First-principles data

| Formula | Symmetry | Case | experiment | Method | Cell volume per atom [Å³ per atom] |
|---|---|---|---|---|---|
| Cr3Sr2As2O2 | I-4m2 | (001) in-plane biaxial strain of -3% | - | HSE | 17.0 |
| SiTe2 | Ibam | - | - | HSE06+D3 | 36.5 |
| AlIn5P4Sb2 | P3m1 | -1.5% strain applied along the [1-100] axis | - | GGA-PBEsol | 27.2 |
| ZrSSe | P3m1 | P = 1.5 GPa | - | PET-OMat-S+D3(BJ) (machine-learned potential) | 22.3 |
| TlSrCsCl6 | P312 | - | - | MACE-MPA-0 (machine-learned potential) | 41.2 |
| Zn3PdRh2 | P4/mmm | P = 12 GPa | - | BEEF-vdW | 13.3 |
| Ba3GeS2O3 | R3m | - | - | MACE-MPA-0 (machine-learned potential) | 24.7 |
| Cs3RbPd2Te4 | C2 | - | - | r²SCAN | 38.2 |
| CuRuTa | I4mm | - | - | r²SCAN-L | 14.7 |
| BaPt | P63/mmc | - | volume 30.01 Å³/atom (293 K, diffraction) | GGA-PBEsol | 29.1 |
| TlSbTeO6 | P312 | - | - | r²SCAN0 | 16.5 |
| Cu7Au | Fm-3m | - | - | HSE | 12.8 |